First-principles data

compound; space group; case; method; calculated lowest direct bandgap [eV]; measured
CuCNSe; R3m; -; B3LYP; 3.686; -
Tl3B2Ta2NbO12; Amm2; -; PBE0; 3.874; -
ordered Sn₀.₂₅Si₀.₇₅; Imm2; -; HSE06@PBE; 0.732; -
ordered Ga₀.₂Sc₀.₆Al₀.₂N; Cm; -; HSEsol; 2.548; -
ordered SnS₀.₂₅Se₁.₇₅; C2; -; HSE06@PBE; 2.168; -
AlMgNaO₃; C2/c; -; PBE0@PBE; 5.048; -
GaAl₂In₂Y₃N₈; Cm; +1.2% uniaxial strain along [100]; AM05; 1.416; -
InSc₂Y₃N₆; P2/m; -1.5% uniaxial strain along [100]; DFT (PBEsol); 0.412; -
ordered Ga₀.₇₅Al₀.₂₅N; Pm; -; GW (G0W0@PBEsol); 3.698; Ga0.75Al0.25N (alloy, P63mc): band gap 3.95 eV (film, 106 nm, 300 K, spectroscopic ellipsometry)
titanium dioxide; P3₁21; +1.2% biaxial strain in the (0001) plane; GFN1-xTB (tight binding); 3.186; unstrained TiO2 (anatase, I41/amd): smallest direct gap 3.5 eV
TlNa₃F₆; Fm3̄m; -; SCAN; 4.141; -
ordered GeS₀.₅Se₀.₅; Pmn2₁; -1% uniaxial strain along [100]; PW91; 1.081; unstrained GeS0.5Se0.5 (alloy, Pnma): smallest direct gap 1.38 eV (polarised absorption and photoreflectance)
SnZrSe₄; I4̄; +4.5% biaxial strain in the (110) plane; HSE06@PBE; 1.601; -
hafnia; P3̄m1; +3.6% shear strain between [11-20] and [0001]; GW (G0W0@PBE); 6.788; unstrained HfO2 (phase not stated): smallest direct gap 5.9 eV
double perovskite barium magnesium tungstate; Fm3̄m; +0.8% biaxial strain in the (001) plane; HSE06@PBE; 4.731; -
WMoS4; P-3m1; -; PBE0@PBE; 2.910; WMoS4 (alloy, P63/mmc): smallest direct gap 1.85 eV (photoluminescence)